Computed values

HSE06 hybrid DFT gives TlLiCl₂ [Cmcm] a theoretical electronic band gap of 4.22 eV.
r2SCAN+rVV10 predicts that GeS [R-3m] has a highest zone-center phonon frequency of the computed cell of 347.1 cm-1.
r2SCAN meta-GGA gives ordered Ba₀.₈Ca₀.₂Te [R3̄m] (in the unit cell of Ba₄SrTe₅) a theoretical electronic band gap of 1.95 eV.
r2SCAN meta-GGA predicts that CdZnPb2Sb4 [I-4] has a formation energy per atom of -0.01 eV atom⁻¹.
Measurements on CrSi (P213) find a formation enthalpy of -15 kcal/mol (298 K). MACE-MPA-0 (machine-learned potential) gives CrSi [P213] a formation energy per atom of -0.31 eV atom⁻¹.
r2SCAN meta-GGA predicts that AgYSSe [Cmm2] (+2.25% strain along [010], no Poisson relaxation) has a theoretical electronic band gap of 1.31 eV.
r2SCAN meta-GGA predicts that Nb₇Hf₂ [C2/m] has an average distance d_avg from Hf to the 8 nearest atoms of 2.950 Å.
PET-MAD-S 1.6 (machine-learned potential) predicts that Cd₃Y₂La [P3̄m1] has a formation energy per atom of -0.39 eV atom⁻¹.
Measurements on BaC2N2S2 (C2/c) find a volume of 21.29 Å³/atom (diffraction). DFT (PBEsol) gives BaC₂N₂S₂ [C2/c] an average volume per atom of 21.1 Å3/atom.
DFT (PBEsol) predicts that IrCoCu2Al4 [Cmm2] (remark: doubtful) has an electron-phonon coupling strength λ of 0.145 and an electron MFP at 300 K of 58.36 nm.
PET-OMat-S+D3(BJ) (machine-learned potential) gives LiO2Cl [Cmcm] a lowest zone-center optical phonon frequency (negative if imaginary) of 47.92 cm-1.
DFT (PBEsol) predicts that ZrYPSe [R3m] has an elastic constant C13 of 78.68 GPa, an elastic constant C33 of 184.2 GPa, an elastic constant C44 of 80.36 GPa, a direction-averaged Drude plasma frequency of 2.291 eV, an intraband plasma frequency ωp (E ∥ ab) of 2.571 eV and a Drude plasma energy ħω_p along the c axis of 1.591 eV.
DFT (PBEsol) gives CdLiRbS₂ [I4̄m2] (remark: without LO-TO splitting) a highest Γ-point phonon frequency of 340 cm-1.
DFT-LDA predicts that NbZnF₆ [P312] (remark: doubtful: a missing or small moment may come from starting with too little spin, or none) has a formation energy per atom of -2.90 eV atom⁻¹.
DFT (PBEsol) gives Mg₄CsSb₃ [P4/mmm] an average volume per atom of 31.2 Å3/atom.
r2SCAN meta-GGA gives Ag4Au2TaNbS8 [P-4m2] (-3% biaxial strain in the (001) plane) an energy difference ΔE with respect to the unstrained lattice of 9.979 meV/atom and an average of the two in-plane principal stresses (tension taken as positive) of -2.084 GPa.